compound & space group & functional & volume [Å^3/atom] & measured \\
\hline
alpha-MnNaO$_2$ & C2/m, No. 12 & r2SCAN+U & 11 & volume = 10.70 Å³/atom (diffraction) \\
In$_2$SiTe$_5$ & Cc, No. 9 & r2SCAN+rVV10 & 34 & - \\
Te$_2$S$_3$ & P3$_2$21, No. 154 & r2SCAN+rVV10 & 28 & - \\
MoIr$_2$O$_7$ & P2$_1$/c, No. 14 & r2SCAN+rVV10 & 11 & - \\
SnCrSrAs$_2$ & R$\bar{3}$m, No. 166 & r2SCAN+rVV10 & 25 & - \\
MoInAuS$_4$ & P2, No. 3 & r2SCAN+rVV10 & 22 & - \\
NbSn$_2$SiS$_6$ & P1, No. 1 & r2SCAN+rVV10 & 24 & - \\
LaSi$_3$As$_5$ & Pnma, No. 62 & r2SCAN+rVV10 & 23 & - \\
ZnRe$_3$Zr$_2$ & R$\bar{3}$m, No. 166 & r2SCAN & 17 & - \\
Fe$_5$Nb$_4$Sb$_4$ & P$\bar{4}$3m, No. 215 & r2SCAN & 17 & - \\
Pt$_2$Ti$_6$CN & R$\bar{3}$, No. 148 & r2SCAN & 14 & - \\
CBi$_2$ & P$\bar{3}$, No. 147 & r2SCAN+rVV10 & 27 & - \\
RhAg$_2$SiSe$_5$ & P2$_1$/m, No. 11 & r2SCAN+rVV10 & 23 & - \\
HfNiY$_3$N$_5$ & R3m, No. 160 & r2SCAN & 16 & - \\
VInO$_4$-V & - & r2SCAN & 11 & VInO4 (Cmcm): volume = 13.53 Å³/atom (diffraction) \\
ZnAl2Se4 & Cm & r2SCAN & 29 & ZnAl2Se4 (I-4): volume = 23.58 Å³/atom (diffraction) \\
Cu$_4$SO$_4$Se & P$\bar{1}$, No. 2 & r2SCAN+rVV10 & 13 & - \\
WMgNa$_4$O$_6$ & P$\bar{1}$, No. 2 & r2SCAN+rVV10 & 11 & - \\
Sc$_2$S$_5$ & C2/c, No. 15 & r2SCAN+rVV10 & 19 & - \\
BiS$_2$ & C2/m, No. 12 & r2SCAN+rVV10 & 24 & - \\
ZrAl$_2$N$_3$ & Cmc2$_1$, No. 36 & r2SCAN & 12 & - \\
Ca$_4$O$_3$ & Pmm2, No. 25 & r2SCAN & 18 & - \\
HfZrMoAu & P4/nmm & r2SCAN & 19 & - \\
Pb$_2$Ba & P$\bar{3}$m1, No. 164 & r2SCAN+rVV10 & 37 & - \\